{"compound": "Zr2OSe3", "space_group": "P2_1/m", "method": "r²SCAN+rVV10", "calculated least direct gap [eV]": 0.49}
{"compound": "Mg2NbN3", "space_group": "Cmcm", "method": "r2SCAN", "calculated least direct gap [eV]": 0.70}
{"compound": "Ag2W6O19", "space_group": "Cmc2_1", "method": "HSE06", "calculated least direct gap [eV]": 2.96, "calculated band gap with spin-orbit coupling [eV]": 2.90, "density [g/cm³]": 7.28, "energy above competing phases [meV/atom]": 26}
{"compound": "Ca2Ag2O3", "space_group": "Cmme", "system": "no spin", "method": "r2SCAN", "calculated least direct gap [eV]": 1.27}
{"compound": "Ba3ScInN4", "space_group": "P-1", "method": "r2SCAN", "calculated least direct gap [eV]": 1.79}
{"compound": "Tl2HgO2", "space_group": "C2/m", "method": "r²SCANh", "calculated least direct gap [eV]": 2.24, "calculated band gap with spin-orbit coupling [eV]": 1.89, "density [g/cm³]": 9.19, "energy above competing phases [meV/atom]": 83}
{"compound": "Ti2NbO5", "space_group": "Pca2_1", "method": "r²SCAN+U", "calculated least direct gap [eV]": 0.89}
{"compound": "CuCr2O4", "space_group": "Pnma", "method": "r²SCAN+U", "calculated least direct gap [eV]": 0.83}
{"compound": "LiCa2Mn2P3", "space_group": "Cmcm", "method": "HSE06", "calculated least direct gap [eV]": 1.53, "density [g/cm³]": 3.01, "energy above competing phases [meV/atom]": 83}
{"compound": "triplite-type LiFe(SO4)F", "method": "r²SCANh", "calculated least direct gap [eV]": 3.22, "density [g/cm³]": 3.39, "energy above competing phases [meV/atom]": 19, "lab value": "LiFe(SO4)F (triclinic, P-1): density = 3.23 g/cm³"}
{"compound": "Mg3B2N4", "space_group": "Ccce", "method": "r2SCAN", "calculated least direct gap [eV]": 3.41}
{"compound": "Al2CO", "space_group": "Pmc2_1", "method": "SCAN", "calculated least direct gap [eV]": 3.00}
{"compound": "Zn2BeN2", "space_group": "P6_3/mmc", "method": "HSE06", "calculated least direct gap [eV]": 0.82}
{"compound": "CuTiO2(TeO3)", "space_group": "P-1", "method": "r²SCAN+rVV10", "calculated least direct gap [eV]": 1.07}
{"compound": "BaSrTc2O6", "space_group": "I4/mmm", "method": "HSE06", "calculated least direct gap [eV]": 2.86, "density [g/cm³]": 6.79, "energy above competing phases [meV/atom]": 9}
{"compound": "Sc2Sn2O5", "space_group": "P2/c", "method": "r²SCAN+rVV10", "calculated least direct gap [eV]": 3.04}
{"compound": "Sc2Te2S", "space_group": "C2/c", "method": "r²SCAN+rVV10", "calculated least direct gap [eV]": 0.35}
{"compound": "MgAl6P4Te4", "space_group": "F-43m", "method": "r²SCANh", "calculated least direct gap [eV]": 2.24, "calculated band gap with spin-orbit coupling [eV]": 2.04, "density [g/cm³]": 3.58, "energy above competing phases [meV/atom]": 84}
{"compound": "NaV3O8", "space_group": "P2_1/m", "method": "HSE06", "calculated least direct gap [eV]": 3.37}
{"compound": "Cs2TlNiBr3Cl3", "space_group": "I4/mmm", "method": "r2SCAN", "calculated least direct gap [eV]": 0.54}
{"compound": "SnSe5", "space_group": "C2/m", "method": "HSE06", "calculated least direct gap [eV]": 1.30, "calculated band gap with spin-orbit coupling [eV]": 0.77}
{"compound": "3C-SiC", "space_group": "F-43m", "method": "HSE06", "calculated least direct gap [eV]": 5.72, "lab value": "smallest direct gap = 6.0 eV (cubic, 300 K)"}
{"compound": "CdTiN2", "space_group": "I4_1/amd", "method": "HSE06", "calculated least direct gap [eV]": 1.81}
{"compound": "Sn2V3S6", "space_group": "R-3", "method": "HSE06", "calculated least direct gap [eV]": 1.69}
{"compound": "BiCo2GaO5", "space_group": "Aem2", "method": "r²SCAN+U+rVV10", "calculated least direct gap [eV]": 1.47}
{"compound": "V2O3", "space_group": "P-1", "method": "r²SCAN+U", "calculated least direct gap [eV]": 1.22, "lab value": "V2O3 (C2/c): band gap = 0.6 eV (at an unstated temperature)"}
{"compound": "IrAsS3", "space_group": "P2/m", "method": "r²SCAN+rVV10", "calculated least direct gap [eV]": 0.29}
{"compound": "ScSnSbS5", "space_group": "P2_1/m", "method": "r²SCAN+rVV10", "calculated least direct gap [eV]": 1.21}
{"compound": "Cs2CuSbCl6", "space_group": "Fm-3m", "method": "HSEsol", "calculated least direct gap [eV]": 2.88, "calculated band gap with spin-orbit coupling [eV]": 1.63, "density [g/cm³]": 4.03, "energy above competing phases [meV/atom]": 26, "lab value": "Cs2CuSbCl6 (double perovskite, Fm-3m): optical gap = 1.5 eV (film, 298 K, direct, UV-Vis Tauc plot)"}
{"compound": "Al3MoO6", "space_group": "R-3", "method": "r²SCAN+U", "calculated least direct gap [eV]": 4.32}
{"compound": "CdBr2Cl3", "space_group": "P-1", "system": "no spin", "method": "r²SCAN+rVV10", "calculated least direct gap [eV]": 1.65}
{"compound": "LiBSe2O8", "space_group": "P-4", "method": "HSE06", "calculated least direct gap [eV]": 6.13}